crystal, symmetry, case, functional, result, experiment
Cd3F2Br4, I4/mmm, -, DFT-PBEsol, lattice constant a 7.917 Å; lattice constant c 8.469 Å; density 4.348 g/cm³; mean distance to the nearest neighbour 2.410 Å; shortest distance between two atoms 2.117 Å, -
MoSeTe, P-6m2, -, rVV10, lattice constant a 3.474 Å; lattice constant c 13.68 Å, -
ordered AlP0.5Sb0.5, P3m1, -, DFT-PBEsol, lattice constant a 4.095 Å; lattice constant c 6.773 Å; density 3.491 g/cm³; mean distance to the nearest neighbour 2.452 Å; mean distance from P to its 4 nearest neighbours 2.438 Å, -
zirconium oxide (ZrO2), Pca2_1, -, DFT-PBE, lattice constant a 5.324 Å; lattice constant b 5.102 Å; lattice constant c 5.130 Å; density 5.873 g/cm³; mean distance to the nearest neighbour 2.077 Å; shortest distance between two atoms 2.047 Å, "a = 5.26, b = 5.068, c = 5.077 Å (diffraction, on the paper's own axes); ZrO2 (baddeleyite, P21/c): density 5.89 g/cm³"
ordered WS1.5Se0.5, P3m1, "point defect I_Se (site 1 of 2), 1 out of 6", r²SCAN+D3(BJ), lattice constant a 3.204 Å; lattice constant c 25.35 Å; mean distance from the doped site to its 3 nearest neighbours 2.805 Å; change in volume per atom 1.130 %, -
COTi2, R-3m, -, DFT-PBEsol, lattice constant a 3.008 Å; lattice constant c 15.03 Å; density 5.234 g/cm³; mean distance to the nearest neighbour 2.112 Å; shortest distance between two atoms 2.082 Å, -
C2TaV, R-3m, -, DFT-PBEsol, lattice constant a 3.049 Å; lattice constant c 14.75 Å; density 10.74 g/cm³; mean distance to the nearest neighbour 2.129 Å; shortest distance between two atoms 2.110 Å, -
NbO5Ta, P2/m, -, DFT-PBEsol, lattice constant a 5.682 Å; lattice constant b 3.559 Å; lattice constant c 12.04 Å, -
Bi3SbSe3Te3, P1, "point defect Pb_Bi (site 1 of 3), 1 out of 9", r²SCAN+D3(BJ), lattice constant a 4.239 Å; lattice constant b 7.358 Å; lattice constant c 10.34 Å; mean distance from the doped site to its 6 nearest neighbours 3.131 Å; change in volume per atom -0.816 %, -
Cl8CoLi6, I4/mmm, "point defect Zn_Li, 1 out of 12", DFT-PBEsol, lattice constant a 7.147 Å; lattice constant c 10.07 Å; mean distance from the doped site to its 6 nearest neighbours 2.451 Å; change in volume per atom -0.053 %, -
Mg2GeSe4, C2, -, DFT-PBE, lattice constant a 8.088 Å; lattice constant b 11.54 Å; lattice constant c 5.720 Å; density 3.846 g/cm³; mean distance to the nearest neighbour 2.466 Å; mean distance from Mg to its 4 nearest neighbours 2.615 Å, -
ordered Sn0.25Ge0.75, P-3m1, "point defect Sb_Ge (site 2 of 3), 1 out of 24", DFT-r2SCAN, lattice constant a 4.202 Å; lattice constant c 13.77 Å; mean distance from the doped site to its 4 nearest neighbours 2.759 Å; change in volume per atom 1.910 %, -
NbS2Se2W, P-6m2, "point defect Sb_W, 25% Sb doping", PBE+D3(BJ), lattice constant a 3.369 Å; lattice constant c 12.11 Å; mean distance from the doped site to its 6 nearest neighbours 2.697 Å; change in volume per atom 3.490 %, -
NbSi4Ti, Amm2, "point defect Ge_Si (site 4 of 4), 25% Ge doping", DFT-PBEsol, lattice constant a 3.610 Å; lattice constant b 3.560 Å; lattice constant c 13.73 Å; mean distance from the doped site to its 8 nearest neighbours 2.617 Å; change in volume per atom 3.077 %, -
Al7CuRu8, I4/mmm, "point defect Zn_Al (site 2 of 3), 1 out of 14", DFT-r2SCAN, lattice constant a 8.435 Å; lattice constant c 5.939 Å; mean distance from the doped site to its 8 nearest neighbours 2.585 Å; change in volume per atom 0.076 %, -
TiSeTe, P3m1, -, PBE+D3(BJ), lattice constant a 3.573 Å; lattice constant c 6.200 Å; density 6.163 g/cm³; mean distance to the nearest neighbour 2.606 Å; mean spacing of the layers 6.200 Å, "TiSeTe (CdI2 type, P-3m1): density 5.79 g/cm³ (X-ray diffraction)"
Ag2NiSn, P4/nmm, -, DFT-r2SCAN, lattice constant a 4.238 Å; lattice constant c 7.404 Å; density 9.818 g/cm³; mean distance to the nearest neighbour 2.712 Å; shortest distance between two atoms 2.609 Å, -
BAl3As4, #38, "zinc-on-boron substitution, substituted fraction x = 1/4", DFT-PBEsol, lattice constant a 3.886 Å; lattice constant b 7.752 Å; lattice constant c 11.13 Å; mean distance from the doped site to its 4 nearest neighbours 2.494 Å; change in volume per atom 2.189 %, -
Cu4RbS3, P4/mmm, "point defect P_S (8-fold site), 1 out of 12", DFT-PBEsol, lattice constant a 3.867 Å; lattice constant c 9.264 Å; mean distance from the doped site to its 8 nearest neighbours 2.323 Å; change in volume per atom -0.016 %, -
CrHfN4Zr2, R3m, "point defect Mo_Cr, 1 out of 4", DFT-PBE, lattice constant a 3.210 Å; lattice constant c 30.35 Å; mean distance from the doped site to its 6 nearest neighbours 2.225 Å; change in volume per atom 1.129 %, -
ordered GeSe0.5Te0.5, Cm, "point defect Bi_Te, -1% biaxial strain in the (010) plane ({11-20} of the parent hexagonal lattice), 11.1% Bi doping", DFT-PBEsol, lattice constant a 7.115 Å; lattice constant b 4.057 Å; lattice constant c 6.908 Å; mean distance from the doped site to its 6 nearest neighbours 2.937 Å; change in volume per atom 0.014 %, -
molybdenum diphosphide (MoP2), C2/m, -, DFT-PBE, lattice constant a 8.509 Å; lattice constant b 3.164 Å; lattice constant c 7.510 Å; density 5.943 g/cm³; mean distance to the nearest neighbour 2.399 Å; β of the conventional cell 119.2 °, "c = 7.472 Å (X-ray diffraction, on the paper's own axes)"
NbReSi4, C2/m, -, DFT-PBE, lattice constant a 8.561 Å; lattice constant b 3.230 Å; lattice constant c 6.507 Å; density 7.806 g/cm³; mean distance to the nearest neighbour 2.633 Å; β of the conventional cell 112.2 °, -
MgNa6O4, P6_3mc, "point defect N_O (6-fold site), 1 out of 16", DFT-PBE, lattice constant a 7.712 Å; lattice constant c 5.915 Å; mean distance from the doped site to its nearest neighbour 2.106 Å; change in volume per atom 0.998 %, -
ScAuGe, P63mc, "Pt substituting for Au, 1 in 12", DFT-PBE, lattice constant a 4.356 Å; lattice constant c 6.913 Å; mean distance from the doped site to its 7 nearest neighbours 2.676 Å; change in volume per atom -0.462 %, -
AlBNP, P-6m2, under +1.5% of biaxial strain in the (0001) plane (on the ordered crystal's own axes), PBE+D3(BJ), lattice constant a 3.208 Å; lattice constant c 6.447 Å, -
ordered Sr0.5Ba0.5F2, P4/mmm, -, DFT-PBEsol, lattice constant a 4.205 Å; lattice constant c 6.007 Å, -
hafnium silicon telluride (HfSiTe), P4/nmm, "point defect Zr_Hf, 25% Zr doping", r²SCAN+D3(BJ), lattice constant a 3.645 Å; mean distance from the doped site to its 8 nearest neighbours 2.853 Å; change in volume per atom 0.119 %, -
WC-type molybdenum monocarbide, -, -, DFT-PBEsol, lattice constant a 2.889 Å; lattice constant c 2.805 Å; density 8.843 g/cm³; mean distance to the nearest neighbour 2.179 Å; shortest distance between two atoms 2.179 Å, "a = 2.9 Å (γ, hexagonal), density 8.774 g/cm³ (WC type, 298 K, theoretical, from lattice constants)"
C2SiTa, P3m1, "point defect Sb_Ta (site 1 of 2), 1 out of 8", DFT-PBE, lattice constant a 3.215 Å; lattice constant c 11.11 Å; mean distance from the doped site to its 4 nearest neighbours 2.106 Å; change in volume per atom 0.432 %, -
Zr2SSe2Te, P3m1, "Bi substituting for Se (site 4 of 4), 1 in 12", r²SCAN+D3(BJ), lattice constant a 3.749 Å; lattice constant c 25.87 Å; mean distance from the doped site to its 3 nearest neighbours 2.975 Å; change in volume per atom 0.260 %, -
Al5GaN6, P31m, -, DFT-PBE, lattice constant a 5.442 Å; lattice constant c 5.062 Å, -